Within M06-SX, GaAl2N3 (P6_3mc, no. 186) (at 12 gigapascals) is found to have a theoretical band gap of 5.47 eV. Experimentally, GaAl2N3 (alloy, P63mc) has a band gap of 4.87 eV (film, optical transmittance and reflectance).
Within PET-OMAD-S (machine-learned potential), Al5As2Sb3 (R3m, no. 160) is found to have a wavenumber of the lowest-lying optical phonon at the Brillouin zone centre (negative if imaginary) of 38.68 cm^-1, an average κL at 300 K of 26.47 W m-1 K-1, a κL (⊥ c, 300 K) of 29.53 W m-1 K-1 and an average lattice thermal conductivity of the isotopically pure crystal at 300 K of 26.79 W m-1 K-1.
L12 TiCo3 (Pm-3m) (-2.4% biaxial strain in the (110) plane) was studied in BLYP+SOC (remark: doubtful: the cells may be in different spin or electronic states, so their differences needn't come from the stated change), where its DOS within ~0.2 eV of EF equals 1.360 states/eV per atom.
Within PET-OMat-S (machine-learned potential), InAl4P2Sb3 (Cm, no. 8) is found to have a formation enthalpy of -0.26 eV atom⁻¹.
Within r2SCAN, WTiSiGe3 (C2, no. 5) is found to have a V/N of 15.1 Å³/atom.
MgV2Te4 (C2/m) was studied in vdW-DF2, where its formation enthalpy equals -0.43 eV atom⁻¹.
Within mBEEF, VAu (P4/mmm) is found to have a V/N of 14.8 Å³/atom.
cesium potassium antimonide (Fm-3m, no. 225) was studied in RPA@r²SCAN, where its formation enthalpy equals -0.54 eV atom⁻¹.